DFT results

crystal & space group & system & observed & functional & remark & result \\
\hline
YMoS3 & P-31m & - & - & DFT (r2SCAN) & - & density 3.63 g/cm³; energy above competing phases 304 meV/atom; cohesive energy 5.06 eV/atom \\
tetragonal lanthanum aluminum telluride (LaAl3Te6) & P4/ncc, no. 130 & - & - & hybrid DFT (HSE06) & - & computed least direct gap 1.94 eV; computed band gap with spin-orbit coupling 1.69 eV \\
cubic Ba2O6TeZn & Fm-3m, no. 225 & - & Ba2O6TeZn (12-layer polytype, R-3m): band gap = 3.52 eV (powder, UV-visible absorption) & r²SCAN+rVV10 & - & computed band gap 1.6 eV \\
orthorhombic Ga2GeMgP4 & Pmn2_1, no. 31 & - & - & the study of doping limits (r²SCAN, against HSE06's band edges) & - & n-type doping limit below the conduction-band bottom 0.73 eV; p-type doping limit above the valence-band top 0.68 eV; lower doping limit 0.68 eV \\
triclinic sodium iron oxide (Na3Fe4O8) & P-1, no. 2 & - & - & r²SCAN+U+rVV10 & - & volume 11 Å³ per atom \\
Ni6V2O9 & P-1 & - & - & hybrid DFT (HSE06) & - & volume 10 Å³ per atom \\
tetragonal thallium niobate & P4mm, no. 99 & - & - & hybrid DFT (HSE06) & - & computed band gap 2.1 eV \\
rhombohedral thulium yttrium sulfide (Tm3YS6) & R3, no. 146 & - & - & hybrid DFT (HSE06) & 4f levels left out & computed least direct gap 3.76 eV; computed band gap with spin-orbit coupling 3.42 eV \\
monoclinic calcium manganese titanium oxide (Ca2MnTiO6) & P2_1/c, no. 14 & - & - & DFT (r2SCAN) & - & net moment 0.0 μB per atom \\
trigonal cobalt palladium telluride (Co2PdTe6) & P-31m, no. 162 & - & - & r²SCAN+rVV10 & - & shear modulus 24 GPa; Young's modulus 63 GPa \\
FeCo2Pt & P4/mmm & - & - & DFT (r2SCAN) & - & net moment 1.8 μB per atom \\
hexagonal sodium peroxide & P-62m, no. 189 & - & volume = 12.48 Å³/atom (diffraction) & DFT (r2SCAN) & - & volume 12 Å³ per atom \\
orthorhombic Pt3CuAg5 intermetallic & Imm2, no. 44 & - & - & r²SCAN+rVV10 & - & net moment 0.0 μB per atom \\
orthorhombic As4CaCs2In2Rb2 & Pccm, no. 49 & - & - & r²SCAN+rVV10 & - & bulk modulus 18 GPa \\
orthorhombic zirconium nitride (Zr14N19) & Cmcm, no. 63 & - & - & DFT (r2SCAN) & - & density 6.35 g/cm³; energy above competing phases 72 meV/atom; cohesive energy 6.89 eV/atom; states at Fermi level 0.15 per eV per atom \\
orthorhombic Br2C12Pr & Imma, no. 74 & - & - & r²SCAN+rVV10 & - & bulk modulus 84 GPa \\
orthorhombic barium metatantalate & Pmma, no. 51 & - & - & DFT (r2SCAN) & - & net moment 0.0 μB per atom \\
hexagonal C3NTi2W2 & P6_3/mmc, no. 194 & - & - & DFT (r2SCAN) & - & bulk modulus 339 GPa \\
monoclinic Cu5F2LiNa4O6 & P2_1/m, no. 11 & - & - & r²SCAN+U & the magnetic order is undecided & largest atomic moment 0.64 μB; magnetisation 0.11 T; size of the spin polarisation at Fermi level 84 %; lead of parallel spins over the best other order 0.0 meV per magnetic atom \\
rhombohedral Al2AsGa3O10 & R-3, no. 148 & - & - & r²SCAN+rVV10 & - & shear modulus 79 GPa; Young's modulus 201 GPa \\
rhombohedral cobalt aluminum oxide (Co3Al5O12) & R3, no. 146 & - & - & DFT (r2SCAN) & - & shear modulus 165 GPa; Young's modulus 408 GPa \\
tetragonal strontium yttrium copper oxide (Sr40YCu15O64) & I-4m2, no. 119 & - & - & r²SCAN+U & - & energy of formation -2.3 eV per atom \\
tetragonal YHf2Au7 intermetallic & P4/nmm, no. 129 & (001) facet & - & the study of adsorption in HSE06 (starting from r²SCAN's structures) & - & adsorption energy of O by HSE06 2.96 eV \\
monoclinic vanadium tungsten carbide (V4WC4) & P2_1/c, no. 14 & - & - & DFT (r2SCAN) & - & energy of formation -0.5 eV per atom \\
orthorhombic GeO6Sr3 & Cmc2_1, no. 36 & - & - & r²SCAN+rVV10 & - & density 4.77 g/cm³; energy above competing phases 68 meV/atom; cohesive energy 5.25 eV/atom \\
trigonal Ge3SeTe2 & P-3m1, no. 164 & - & - & r²SCAN+rVV10 & - & energy of formation -0.1 eV per atom \\
monoclinic NH4C2HO4N6 & P2_1/c, no. 14 & - & - & r²SCAN+rVV10 & - & energy of formation -0.2 eV per atom \\
Ba6ZnSnO2 & Pmma & (010) surface & - & DFT (r2SCAN) & - & adsorption energy of whole NH3 in r2SCAN -0.55 eV \\
orthorhombic sodium calcium chloride (Na2CaCl4) & Pbam, no. 55 & (111) facet & - & DFT (r2SCAN) & - & surface energy 0.3 J/m² \\
orthorhombic magnesium beryllium telluride (MgBeTe2) & Pna2_1, no. 33 & - & - & r²SCAN+rVV10 & - & net moment 0.0 μB per atom \\
tetragonal Al8La5O24SrTh2 & P-4m2, no. 115 & (211) facet & - & DFT (r2SCAN) & - & surface energy 1.5 J/m² \\
SrCoSi & P4/nmm & - & - & DFT (r2SCAN) & - & energy of formation -0.4 eV per atom \\